DFT results

| formula | symmetry | case | functional | remark | result | observed |
|---|---|---|---|---|---|---|
| InGa2Al2Sb5 | R3m | (11-20) surface, 6.6 Å film | r2SCAN0+D4 | doubtful: the step to a band edge, which was taken from another method's bands, may not hold here | EA 4.3 eV | - |
| fluorite-type NiSi2 | - | (111) face, 15.6 Å thick film | LDA (VWN) | doubtful: it includes the strain energy of another functional's geometry | E_surf 1.3 J/m² | - |
| high-temperature clinoenstatite (MgSiO3) | - | - | DFT (PBEsol) | - | average volume per atom 11 Å^3/atom | MgSiO3 (Pbca): volume = 10.40 Å³/atom (diffraction) |
| GaAl5 | C2/m | - | DFT (PBEsol) | - | a 12.41 Å; b-axis lattice constant 2.911 Å; lattice parameter c 5.613 Å; mass density 3.445 g/cm3; nearest-neighbor distance averaged over all atoms 2.797 Å; angle between the a and c axes of the conventional cell 103.4 degrees | - |